1. Ba3Sn2 (R-3, no. 148): DFT-HSE06 (remark: the magnetic order is undecided) net magnetic moment μ 0.0 Bohr magnetons per atom
2. LuNi4P2 (P42/mnm, no. 136): DFT-r2SCAN calculated density 9.04 g/cm^3, formation energy with respect to competing phases -10 meV/atom, E_coh 5.11 eV/atom, D(EF) 0.66 per eV per atom
3. Sn3GeO5 (P21), interstitial Co: r2SCAN, against HSE06's band edges donor depth below Ec 1.23 eV, EA − EV 1.09 eV, energy separation between the deepest defect level and the nearest band edge 1.09 eV
4. LiSc4O5 (I4/m, no. 87): DFT-r2SCAN rigidity modulus 116 GPa, elastic modulus 285 GPa
5. SrNi2Ir3(21-32) (P6/mmm, no. 191), no spin: DFT-r2SCAN surface energy σ 2.0 J m-2
6. AgAlSnSe4 (I-4, no. 82): r2SCAN+rVV10 heat of formation -0.6 eV/atom
7. Ca3Y2Si3O12 (Pnma, no. 62): DFT-HSE06 theoretical Eg (direct) 6.84 eV
8. CaLa3AlS7 (P63): DFT-HSE06 theoretical bandgap energy 3.4 eV
9. Sr2Al2SiO7 (P21, no. 4): DFT-HSE06 theoretical Eg (direct) 6.20 eV, theoretical band gap including spin-orbit coupling 5.99 eV, calculated density 3.78 g/cm^3, formation energy with respect to competing phases -23 meV/atom; vs experimental value: Sr2Al2SiO7 (tetragonal, P-421m): optical gap = 5.72 eV (powder, host absorption edge, undoped, diffuse reflectance)
10. Cs2GeTe3O12 (R-3m), (01-12) surface: DFT-r2SCAN surface energy σ 1.1 J m-2
11. Sr6Y2Al4O15 (C2, no. 5): DFT-r2SCAN bulk modulus B 103 GPa
12. double perovskite lanthanum zinc titanate: DFT-HSE06 theoretical bandgap energy 4.8 eV; vs experimental value: band gap = 3.9 eV (powder, diffuse reflectance)
13. Sc2RuAl3(21-30) (P63/mmc, no. 194): DFT-PBEsol surface energy σ 1.7 J m-2
14. SrMg4Ag(001) (Pmma, no. 51): DFT-r2SCAN (remark: on (001), nearest to Sr) r2SCAN activation energy for H2 dissociation from the gas phase 0.079 eV, r²SCAN transition state energy for dissociative chemisorption of H2 0.08 eV
15. dimorphite (As4S3) (Pnma), interstitial Cd: the study of a defect in DD-RSH-CAM (with r2SCAN+rVV10's lattice and size correction) DD-RSH-CAM donor ionization energy 1.11 eV, defect acceptor level above the VBM (DD-RSH-CAM) 2.75 eV, DD-RSH-CAM energy separation between the deepest defect level and the nearer of the VBM and CBM 1.30 eV
16. Pb2Cu4CdZnSe8 (P-42m, no. 111): DFT-r2SCAN net magnetic moment μ 0.0 Bohr magnetons per atom
17. Cs3In2Bi2(001) (Immm, no. 71): DFT-r2SCAN (remark: on (001), O next to Cs, H to Bi) r2SCAN energy of H2O fragments coadsorbed on neighboring sites 0.36 eV
18. ordered Zr0.75Ti0.25O2 (I-42m, no. 121), Fe at an interstitial site: the study of a defect (r2SCAN, against HSE06's band edges) E_form (mid-gap Fermi level, growth conditions favoring the defect) 0.99 eV, energy to form the interstitial from its elemental reservoir at a mid-gap Fermi level 0.99 eV
19. TaCo2B2 (I4/mmm, no. 139): DFT-r2SCAN calculated density 11.23 g/cm^3, formation energy with respect to competing phases 4 meV/atom, E_coh 6.46 eV/atom, D(EF) 0.49 per eV per atom
20. cubic perovskite BaNbO3(210) (Pm-3m, no. 221): DFT-r2SCAN electron work function 2.1 eV
21. Gd2PdAl3 (P21/m, no. 11), neutral Pd monovacancy: DFT-r2SCAN total magnetic moment difference (cell with one vacancy minus perfect cell) 0.38 μ_B
22. Nd3SbTe2 (Immm, no. 71), O at an interstitial site: r2SCAN+rVV10 (remark: 4f moments left out) binding energy for single-O insertion 4.22 eV, ΔV on adding one O atom 11.3 Å3, total magnetic moment of the cell with one extra O atom relative to the pristine cell 0.00 μ_B
23. Zr15GeO32 (P1, no. 1): DFT-PBEsol heat of formation -3.4 eV/atom
24. Be2SnSiAs4 (I-4): derived from a search for surface states (r2SCAN) (remark: may differ on a face or cut of like energy) bulk bandgap retention at the surface with a semilocal functional 46 %